DFT results

4H-GaSe / HSE06+D3 / formation enthalpy: -0.67 eV atom⁻¹; vs experiment: GaSe (phase not stated): formation enthalpy -146.4 kJ/mol (298 K)
NaAu3Se2 (P-3m1, #164) / HSE / calculated E_g^dir: 1.97 eV / ρ: 7.58 g/cc
cubic RbCdCl3 / r²SCAN / shear modulus G: 16 GPa / Young's modulus of elasticity: 42 GPa
infinite-layer LaNiO2 / r2SCAN+U / net spin moment: 0.00 μB/atom
high-temperature hexagonal CsCuCl3 / r²SCAN / V/N: 26.7 Å³/atom; vs experiment: CsCuCl3 (P6122): volume 26.94 Å³/atom (diffraction)
Cu2CoI4 (I-42m, #121) / HSE / calculated band gap: 2.55 eV
He2FeSiF6 (I4/mmm, #139) / r2SCAN+U / largest atomic magnetic moment: 3.49 μ_B / volume magnetization μ_0M: 0.00 T / energy of the lowest non-ferromagnetic order relative to the ferromagnetic state: -2 meV per magnetic atom
Re4CoIr (Amm2, #38) / r²SCAN / B_0: 360 GPa
Ta3Os3BeSi2 (P-62m) / r²SCAN / ρ: 15.57 g/cc / cohesive energy E_c: 7.33 eV atom⁻¹ / D(E_F): 0.323 per eV per atom
Ba3Ga2Al2O9 (C2, #5), temperature: 1200 / PET-MAD / mean linear thermal expansion coefficient from 300 to 1200 K by molecular dynamics with a universal interatomic potential: 8.7 ppm/K / difference between the highest and lowest axial thermal expansion coefficients over 300–1200 K from molecular dynamics with a universal machine-learning potential: 10.8 ppm/K
Li2Mg2GeO5 (P2_1, #4) / r²SCAN / V/N: 11.1 Å³/atom
SrZn2N2 (P-3m1, #164) / r2SCAN+rVV10 / B_0: 126 GPa
Cs2HgCl4 (I4/mmm) / HSE / formation enthalpy: -1.55 eV atom⁻¹
Cs3Hg2MnCl9 (R-3m, #166) / r2SCAN+U+rVV10 / formation enthalpy: -1.60 eV atom⁻¹
BaMgSiS4 (I222, #23) / DD-r2SCANH with spin-orbit coupling / DD-r²SCANH E_g(min. direct) − E_g(fundamental): 0.00 eV
BaNb2O6 (P-3c1, #165), spin-paired calculation / r²SCAN / formation enthalpy: -3.12 eV atom⁻¹